formula, symmetry, system, functional, remark, ω_max(Γ) [cm^-1], lab value
Hf2NiW, "P4/mmm, #123", with the lattice vectors of Ti2WNi, SevenNet-l3i5 (machine-learned potential), without LO-TO splitting, 230, -
As2BaZn2, "P4/mmm, #123", -, PET-MAD-S 1.6 (machine-learned potential), doubtful: it relaxed to a cell whose proportions differ from the given one's by over 8%; without LO-TO splitting, 187, -
SrAgO2, C2/m, +1.2% uniaxial strain along [001], DFT (PBEsol), without LO-TO splitting, 521, -
LaNbO4, I41/a, "+3% uniaxial strain along [001], other dimensions held", DFT (r2SCAN), without LO-TO splitting, 803, "LaNbO4 (C2/c): highest zone-centre phonon = 803 cm⁻¹ (at room temperature, by Raman spectroscopy, on a polycrystal)"